DFT results

| compound | symmetry | system | functional | remark | result | observed |
|---|---|---|---|---|---|---|
| Fr2Li3I2Br3 | No. 12 | - | SOGGA | - | mean electron mass 0.30 electron masses | - |
| BeOsSi | I4mm | - | WC | - | computed band gap 0.47 eV | - |
| CaRu2SiGe | No. 107 | lattice fixed to that of CaCo2SiGe | HISS | - | computed band gap 0.00 eV | - |
| ScAlPAs | R3m | - | r2SCAN meta-GGA | - | static permittivity 11.4 | - |
| AgBiF4 | I41/amd | +1.6% biaxial strain in the (001) plane | HSE06 hybrid DFT | - | lowest optical phonon at the zone centre (negative if imaginary) -63.47 cm⁻¹ | - |
| AuGaSSe | No. 24 | - | SevenNet-0 (machine-learned potential) | doubtful: it relaxed to a cell whose proportions differ from the given one's by over 8% | energy of formation -0.35 eV per atom | - |
| YIn2AlN4 | No. 6 | - | SevenNet-l3i5 (machine-learned potential) | - | volume 15.0 Å³ per atom | - |
| KAg2SbSe4 | No. 121 | -1% biaxial strain parallel to (100) | HISS | - | computed smallest direct gap 2.169 eV; energy relative to the unstrained cell 0.473 meV/atom; mean in-plane stress, positive in tension -0.259 GPa | - |
| Mn4Pd3Ni | No. 123 | - | r2SCAN meta-GGA | - | energy of formation -0.43 eV per atom | - |
| CaMg2CdO4 | No. 65 | - | DFT (PBEsol) | - | computed band gap 2.21 eV | - |
| Cd2PtO4 | No. 55 | - | optB86b-vdW | - | energy of formation -1.04 eV per atom | - |
| MoVB4 | No. 71 | - | DFT (PBEsol) | - | longitudinal speed of sound in a polycrystal 9.513 km/s; transverse speed of sound in a polycrystal 5.618 km/s; elastic Debye temperature 920.0 K | - |
| SrMgO2 | No. 129 | - | r2SCAN+rVV10 | - | mean electron mass 0.55 electron masses | - |
| wurtzite cadmium sulfide | No. 186 | ε = -2.25% along [1-100], all other strain components zero | r2SCAN meta-GGA | without LO-TO splitting | top optical phonon 305 cm⁻¹ | CdS (F-43m): highest zone-centre phonon = 246 cm⁻¹ (film, 4.1 nm, 100 K, in situ resonant Raman) |
| HfSnPt2Se8 | No. 10 | - | rVV10 | - | lowest optical phonon at the zone centre (negative if imaginary) -61.74 cm⁻¹ | - |
| IrB2 (iridium diboride) | No. 59 | - | DFT-LDA | - | density of states within about 0.2 eV of the Fermi level 0.262 states/eV per atom | - |
| CoPd3 | No. 139 | - | DFT-LDA | - | computed band gap 0.00 eV | - |
| Zr2MnTi3Nb3Au3 | Cmm2 | - | PET-OMat-S (machine-learned potential) | - | energy of formation -0.21 eV per atom | - |
| Mg3CdO4 | Pmmm | - | DFT (PBEsol) | - | energy of formation -2.27 eV per atom | - |
| PdO2 (palladium dioxide) | No. 166 | - | r2SCAN+D3(BJ) | doubtful | hole mass (harmonic mean over directions) 3.369 m_e | - |
| ZnSbTe | No. 31 | - | PET-OMat-S (machine-learned potential) | - | volume 27.4 Å³ per atom | - |
| MgAg2SiTe4 | I-4 | - | r2SCAN meta-GGA | - | energy of formation -0.34 eV per atom | - |
| MgO | P42/mnm | -1.5% uniaxial strain along [110], other dimensions held | DD-r2SCANH | - | computed smallest direct gap 7.098 eV | unstrained MgO (rock salt, Fm-3m): band gap = 7.7 eV |
| TiHfAu | No. 164 | - | DFT-LDA | - | energy of formation -0.28 eV per atom | - |
| Sc2SiGe | Amm2 | - | PET-OMAD-S (machine-learned potential) | - | energy of formation -0.91 eV per atom | - |
| Ca2MgIn3Zn6 | No. 107 | - | DFT (PBEsol) | doubtful: the cell and its end members may not have kept one structure | energy of mixing from CaMg2Zn3 and CaIn2Zn3 in the P4/mmm structure 0.382 meV/atom | - |
| RbCdIrBrCl5 | P1 | - | r2SCAN meta-GGA | - | energy of formation -1.26 eV per atom | - |
| Na3LiH4Se4 | No. 1 | - | r2SCAN meta-GGA | - | static permittivity 4.8 | - |
| Au2CdSiSe4 | No. 121 | - | PET-OMAD-S (machine-learned potential) | - | volume 24.8 Å³ per atom | - |
| Al4CS4 | No. 36 | - | MACE-MPA-0+D3(BJ) (machine-learned potential) | - | volume 19.3 Å³ per atom | - |
| HfNbPd | No. 129 | lattice fixed to that of HfNbAg | r2SCAN meta-GGA | - | resistivity from phonons at 300 K (in the basal plane) 32.12 μΩ cm; resistivity from phonons at 300 K (along c) 33.77 μΩ cm; electron-phonon coupling constant λ 0.534; electrons' mean free path at 300 K 4.329 nm | - |
| CaAl2Si2O8 (CAS2) | No. 147 | - | rigid-ion Morse (force field) | - | volume 12.4 Å³ per atom | CaAl2Si2O8 (P-1): volume = 12.86 Å³/atom (diffraction) |